Compound  Space group  Case  Functional  Remark  Result  observed
WMoO6  Pm  -2% biaxial strain in the (001) plane  rev-vdW-DF2  doubtful  m_e* 0.54 m0  -
Cd2TeSe  P-4m2  -1.5% (001) biaxial strain  PBE  -  a 4.456 Å; length of lattice vector c 6.504 Å; density ρ 5.547 g/cm^3; mean NN distance 2.728 Å; minimum first-shell distance around Te 2.822 Å; distance from tellurium to the furthest atom in its first coordination sphere 2.822 Å  -
In3AlP3As  P3m1  +1.5% strain along the [0001] axis, no transverse cell relaxation  PET-OMat-S (machine-learned potential)  -  E_strain 2.231 meV per atom; stress along the uniaxial loading direction (positive for tension) 1.820 GPa  -
HfTi3Si4  Pm  ε_[010] = +2%, uniaxial  PBE  -  V/N 15.7 Å³/atom  -
ZnHgSTe  R3m  -  MACE-MPA-0 (machine-learned potential)  without LO-TO splitting  highest Γ-point phonon frequency 244 cm⁻¹  -
TiTa2NbN4  P2/m  pressure: 1.5 GPa  PBE  -  V/N 10.4 Å³/atom  -
WS2  -  two-dimensional crystal  r²SCAN  -  IP 5.92 eV  -
Ga2PAs  P-4m2  +1.5% shear deformation between [110] and [001]  PBE  -  calculated bandgap 0.76 eV  unstrained Ga2PAs (alloy, F-43m): band gap 2.0 eV (300 K)
In2PSb  Cm  -1.5% (001) biaxial strain  PBEsol  -  calculated bandgap 0.00 eV  -
stishovite (SiO2)  -  -  PBEsol  -  formation energy from the elements -2.81 eV per atom  formation enthalpy -874.4 kJ/mol (stishovite, 298 K)
CeO2  P4_2/mnm  -  r²SCAN  -  static dielectric constant κ 26.5  CeO2 (cubic, Fm-3m): static permittivity 26
Ru3RhCo2Al6  Cmmm  (001)-plane biaxial strain: +1.6%, cell clamped out of plane  BLYP  -  near-Fermi-level density of states (DOS, window half-width ≈ 0.4 eV) 0.596 states/eV per atom  -